{"compound": "fluorite-type cobalt disilicide", "space_group": "Fm-3m", "system": "-1.5% biaxial strain in the (001) plane", "observed": "unstrained CoSi2 (Fm-3m): volume 12.87 Å³/atom (diffraction)", "method": "DFT-PBE", "volume [Å³/atom]": 13}
{"compound": "CuAu-I ordered InGaAs2", "space_group": "P-4m2", "method": "PBE+D3", "volume [Å³/atom]": 26}
{"compound": "cuprous sulfide", "space_group": "Pn-3m", "observed": "Cu2S (P43212): volume 15.02 Å³/atom (diffraction)", "method": "DFT-r2SCAN", "volume [Å³/atom]": 20}
{"compound": "KLaTiO4", "space_group": "P4/nmm", "system": "at 7.5 GPa", "observed": "KLaTiO4 (P4/nmm) at ambient pressure: volume 14.20 Å³/atom (298 K, diffraction)", "method": "TPSS", "volume [Å³/atom]": 14}
{"compound": "wurtzite gallium(III) arsenide", "observed": "GaAs (F-43m): volume 22.59 Å³/atom (diffraction)", "method": "bond-order (force field)", "volume [Å³/atom]": 23}
{"compound": "germanium(II) fluoride", "space_group": "P212121", "observed": "volume 16.73 Å³/atom (diffraction)", "method": "rev-vdW-DF2", "volume [Å³/atom]": 16}
{"compound": "Hf2CrN3", "space_group": "C2/m", "system": "Immm order", "method": "DFT-PBEsol", "volume [Å³/atom]": 11}
{"compound": "Hf2Ti2AlN3", "space_group": "P63/mmc", "system": "+2% biaxial strain in the (0001) plane", "method": "DFT-r2SCAN", "volume [Å³/atom]": 13}
{"compound": "Al2PAs", "space_group": "P3m1", "system": "+1.2% biaxial strain in the (0001) plane", "method": "PBEsol+D3(BJ)", "volume [Å³/atom]": 21}
{"compound": "Na2Mn4Zn2O7", "space_group": "P42/mnm", "method": "PBE+U", "volume [Å³/atom]": 14}
{"compound": "WSTe", "space_group": "Pm", "system": "-1% uniaxial strain along [010]", "method": "PBE+D3(BJ)", "volume [Å³/atom]": 21}
{"compound": "K6IrCrF12", "space_group": "R-3m", "method": "DFT-PBE", "volume [Å³/atom]": 18}
{"compound": "L12 Pt3Fe", "space_group": "Pm-3m", "observed": "volume 14.42 Å³/atom (diffraction)", "method": "DFT-PBEsol", "remark": "not the ground state", "volume [Å³/atom]": 14}
{"compound": "PbSnPSb", "space_group": "R3m", "method": "PET-MAD-S 1.6+D3(BJ) (machine-learned potential)", "volume [Å³/atom]": 36}
{"compound": "Ni2Cu5", "space_group": "C2/m", "system": "-2% biaxial strain in the (001) plane", "method": "PW91", "volume [Å³/atom]": 11}
{"compound": "K2MgH4", "space_group": "I4/mmm", "system": "+3.6% biaxial strain in the (001) plane", "observed": "unstrained K2MgH4 (I4/mmm): volume 15.82 Å³/atom (diffraction)", "method": "SevenNet-0 (machine-learned potential)", "volume [Å³/atom]": 17}
{"compound": "zinc blende SnGe", "system": "+0.5% uniaxial strain along [111]", "method": "CHGNet 0.3.0 (machine-learned potential)", "volume [Å³/atom]": 30}
{"compound": "ZnO", "space_group": "F-43m", "observed": "ZnO (P63mc): volume 11.80 Å³/atom (diffraction)", "method": "DFT-PBEsol", "volume [Å³/atom]": 12}
{"compound": "Mg2CdZn2O5", "space_group": "R3m", "method": "DFT-PBE", "volume [Å³/atom]": 13}
{"compound": "tantalum(IV) selenide", "space_group": "P63/mmc", "observed": "volume 21.58 Å³/atom (diffraction)", "method": "DFT (LDA)", "volume [Å³/atom]": 21}
{"compound": "hafnium orthosilicate", "space_group": "F-43m", "observed": "HfSiO4 (I41/amd): volume 10.73 Å³/atom (diffraction)", "method": "DFT-PBE", "volume [Å³/atom]": 24}
{"compound": "GeAs2STe3", "space_group": "Imm2", "method": "PET-OMat-S (machine-learned potential)", "volume [Å³/atom]": 28}
{"compound": "alpha-Ga2O3", "space_group": "R-3c", "system": "at 1.5 GPa", "observed": "Ga2O3 (C2/m) at ambient pressure: volume 10.44 Å³/atom (273 K, diffraction)", "method": "DFT-PBEsol", "volume [Å³/atom]": 10}
{"compound": "Y3TaO7", "space_group": "C2221", "system": "-1.5% biaxial strain in the (001) plane", "observed": "unstrained Y3TaO7 (C2221): volume 13.17 Å³/atom (diffraction)", "method": "MACE-MPA-0 (machine-learned potential)", "volume [Å³/atom]": 13}